Simulation summary

formula & symmetry & case & functional & volume [Å^3/atom] & experimental value \\
\hline
L12 CuPt3 & Pm-3m & - & DFT-PBEsol & 14.2 & - \\
BaCO₃ & R3m & +1.5% uniaxial strain along [0001] & DFT-PBEsol & 14.9 & unstrained BaCO3 (Pnma): volume = 15.23 Å³/atom (298 K, diffraction) \\